First-principles data

Within DFT-PBEsol, Fe6CoPt (space group P4/mmm) (+0.8% biaxial strain in the (100) plane) is found to have a c-axis lattice parameter of 5.804 Å, a density ρ of 10.29 g/cm³, a mean nearest-neighbour distance of 2.456 Å, a minimum first-shell coordination distance d_min of Pt of 2.528 Å, a longest Pt–neighbour distance in the first coordination sphere of 2.546 Å and a relative change in the (100) interplanar spacing of -0.649 %. ZnCl2 (space group I-42d) was studied in DFT-PBE, where its c-axis lattice parameter equals 10.07 Å, its density ρ equals 2.633 g/cm³ and its mean nearest-neighbour distance equals 2.301 Å. When it is measured, a = 5.4, c = 10.35 Å (X-ray diffraction) and the density is 2.91 g/cm³ (α). VZn2Al (space group P4/mmm) (-3% biaxial strain in the (100) plane) was studied in DFT-PBE, where its c-axis lattice parameter equals 3.778 Å, its density ρ equals 6.389 g/cm³, its mean nearest-neighbour distance equals 2.642 Å, its minimum first-shell coordination distance d_min of V equals 2.642 Å, its longest V–neighbour distance in the first coordination sphere equals 2.710 Å and its relative change in the (100) interplanar spacing equals 2.007 %. Within DFT-PBEsol, PbHfO3 (space group P4mm) (remark: doubtful) is found to have a c-axis lattice parameter of 4.173 Å.